Nb2WMoS6Se2, sheet, -0.75% biaxial strain in its plane by GFN1-xTB (tight binding) → energy relative to the unstrained cell 0.694 meV/atom, mean in-plane stress, positive in tension -0.708 N/m
InGaZnO4 in R3m, No. 160, biaxially strained by +2% in the (0001) plane by PBE → lattice constant a 3.428 Å, lattice constant c 25.65 Å, density 5.991 g/cm³, mean distance to the nearest neighbour 2.017 Å, shortest distance from In to its first shell of neighbours 2.234 Å, longest distance from In to its first shell of neighbours 2.243 Å; vs measured: InGaZnO4 (R-3m): density = 6.1 g/cm³ (single crystal, epitaxial film, X-ray reflectivity)
ordered W0.5Mo0.5GeSi in Cm, No. 8 by PBEsol → density of states within about 0.4 eV of the Fermi level 0.207 states/eV per atom
SbF3 in Pm-3m by PBE → density 3.428 g/cm³, mean distance to the nearest neighbour 2.212 Å, lattice constant a 4.424 Å, mean distance from the Sb site to its 6 nearest neighbours 2.212 Å; vs measured: SbF3 (orthorhombic, Ama2): density = 4.379 g/cm³ (294 K)
CaBi2SnO6 in R-3, No. 148, +1.5% (0001) biaxial strain, out-of-plane dimension fixed by PBE+D3(BJ) → mean electron effective mass 0.56 m_e
FeCoNi2 in Pmm2, No. 25 by PBE → volume 11.2 Å³/atom
Ca2SeSO6 in Pmn21, No. 31, biaxially strained by +2.4% in the (001) plane by PBE → energy relative to the unstrained cell 2.908 meV/atom, mean in-plane stress, positive in tension 1.401 GPa
Mo3Te in Fm-3m, No. 225 by r2SCAN → density of states within about 0.2 eV of the Fermi level 1.234 states/eV per atom
HfPtSi in Pnma, No. 62, biaxially strained by +1% in the (001) plane by PET-OMat-S+D3(BJ) (machine-learned potential) → volume 15.9 Å³/atom; vs measured: unstrained HfPtSi (Pnma): volume = 15.91 Å³/atom (diffraction)
VRuSi in F-43m by LDA → density of states within about 0.2 eV of the Fermi level 1.469 states/eV per atom, mean Fermi velocity 2.347 10⁵ m/s, shear modulus (Hill average) 33.00 GPa, Young's modulus (Hill average) 93.74 GPa, elastic constant C11 237.6 GPa, elastic constant C12 175.9 GPa
CdZn5S6 in P3m1, No. 156, at a pressure of 0.5 GPa by PET-OMAD-S (machine-learned potential) → volume 19.9 Å³/atom
ordered In0.5Al0.5As0.5Sb0.5 in R3m, No. 160, with the lattice vectors of GaAlAsSb by PBEsol → mean distance to the nearest neighbour 2.516 Å, mean distance from the In site to its 4 nearest neighbours 2.634 Å
ordered Mg0.5Zn0.5 in P-6m2, No. 187, biaxially strained by -0.75% in the (0001) plane by LDA → density of states within about 0.2 eV of the Fermi level 0.296 states/eV per atom, mean Fermi velocity 10.87 10⁵ m/s, energy relative to the unstrained cell 0.721 meV/atom, mean in-plane stress, positive in tension -0.664 GPa
VWGe2Si2 in P4/mmm, +1% biaxial strain in the (001) plane by optB88-vdW → density of states within about 0.2 eV of the Fermi level 0.373 states/eV per atom, energy relative to the unstrained cell 3.043 meV/atom, mean in-plane stress, positive in tension 3.290 GPa
K3BiCl6 in Fm-3m, No. 225 by LDA → volume 31.9 Å³/atom
Mg2ZnO3 in Immm, +1.5% biaxial strain in the (001) plane by PBEsol → longest distance from Zn to its first shell of neighbours 2.146 Å, strain normal to the (001) plane -0.829 %